cesium hexaiodotellurate (Fm3̄m, #225), at 1.5 GPa
functional: GGA-PBEsol
cell volume per atom: 40 Å³/atom

zinc(II) oxide, +3.6% biaxial strain in the (0001) plane
functional: WC
cell volume per atom: 12 Å³/atom
expt.: unstrained ZnO (P63mc): volume = 11.80 Å³/atom (diffraction)

antifluorite Mg2Sn (Fm-3m)
functional: revPBE
cell volume per atom: 27 Å³/atom
expt.: volume = 25.80 Å³/atom (diffraction)

AgAl₄ (I4/m, #87)
functional: GGA-PBEsol
cell volume per atom: 16 Å³/atom

HfZr₂AlN₄ (I4̄m2, #119)
functional: SevenNet-l3i5 (machine-learned potential)
cell volume per atom: 11 Å³/atom

Tl₃TaS₄ (I4̄3m, #217)
functional: r²SCAN
cell volume per atom: 29 Å³/atom
expt.: volume = 28.20 Å³/atom (diffraction)

InBP₂ (P4̄m2, #115)
functional: GGA-PBE
cell volume per atom: 18 Å³/atom

ScAuGe (P63mc), -1.5% biaxial strain in the (0001) plane
functional: r²SCAN
cell volume per atom: 18 Å³/atom
expt.: unstrained ScAuGe (P63mc): volume = 18.34 Å³/atom (diffraction)

AlB2-type scandium diboride
functional: SCAN
cell volume per atom: 10 Å³/atom
expt.: volume = 10.08 Å³/atom (diffraction)

InAlO₃ (R3m, #160), -1% biaxial strain in the (0001) plane
functional: rev-vdW-DF2
cell volume per atom: 11 Å³/atom

B2 RuGa, at 1.5 GPa
functional: DFT-LDA
cell volume per atom: 13 Å³/atom
expt.: RuGa (Pm-3m) at ambient pressure: volume = 13.64 Å³/atom (diffraction)

Mo₂AsB (P6̄m2, #187)
functional: PET-OMAD-S (machine-learned potential)
cell volume per atom: 13 Å³/atom

antifluorite Rb2Se (Fm-3m), at 1 GPa
functional: GGA-PBEsol
cell volume per atom: 40 Å³/atom
expt.: Rb2Se (Fm-3m) at ambient pressure: volume = 42.97 Å³/atom (diffraction)

cubic perovskite YRh₃B
functional: GGA-PBE
cell volume per atom: 15 Å³/atom
expt.: volume = 14.44 Å³/atom (diffraction)

Ga₃BAs₄ (P4̄3m, #215)
functional: GGA-PBEsol
cell volume per atom: 20 Å³/atom

W₇Ti (Pm3̄, #200)
functional: GGA-PBE
cell volume per atom: 16 Å³/atom

GaAlN2 (P4/mmm), -1.2% biaxial strain in the (001) plane
functional: PBE+D3
cell volume per atom: 9 Å³/atom

LiGa (Fd3̄m, #227)
functional: GGA-PBEsol
cell volume per atom: 15 Å³/atom
expt.: volume = 14.67 Å³/atom (diffraction)

InAlSb2 (P-4m2), -0.75% biaxial strain in the (001) plane
functional: GGA-PBEsol
cell volume per atom: 32 Å³/atom

ordered In₀.₅Ga₀.₅N (R3m, #160)
functional: GFN1-xTB (tight binding)
cell volume per atom: 15 Å³/atom

CsCl-type PdMg
functional: r²SCAN
cell volume per atom: 16 Å³/atom
expt.: volume = 15.19 Å³/atom (diffraction)

BaSi2 (R-3m)
functional: GGA-PBE
cell volume per atom: 28 Å³/atom
expt.: BaSi2 (P-3m1): volume = 25.20 Å³/atom (diffraction)

anti-NiAs-type niobium mononitride
functional: GGA-PBEsol
cell volume per atom: 10 Å³/atom
expt.: volume = 10.55 Å³/atom (diffraction)

ordered Mg₀.₅Zn₀.₅O (R3m, #160)
functional: rigid-ion Morse (force field)
cell volume per atom: 12 Å³/atom